Simulation summary

compound & symmetry & case & method & remark & ionization potential [eV] & experiment \\
\hline
Ge2SSe & Pmc21 & sheet, 2 layers & optB88-vdW & doubtful & 5.03 & Ge2SSe (alloy, Pnma): ionisation energy 5.6 eV (XPS) \\
NaCl (common salt) & - & (001) face, 11.2 Å thick layer & r²SCAN & - & 7.04 & NaCl (Fm-3m): ionisation energy 9 eV \\
WMoSe$_{4}$ & #12 & sheet, 2-layer stack & PBE+D3(BJ) & - & 4.99 & - \\
(010) MgCdZn$_{2}$Te$_{4}$ surface & #8 & 6.6 Å thick layer & PBE0@PBE & - & 6.17 & - \\
RbLiF2 & C2/c & (001) surface, 3.9 Å film & PBE & - & 5.72 & - \\
(11-20) Rb$_{2}$PtC$_{2}$ surface & #164 & 8.2 Å thick layer & PBE & - & 2.34 & - \\
HfZr2Se6 & R-3 & sheet, 3 layers & HSE06@PBE & - & 6.02 & - \\
(010) In$_{3}$Al$_{2}$GaN$_{6}$ surface & #8 & 10.0 Å thick layer & PBE+D3 & - & 5.15 & - \\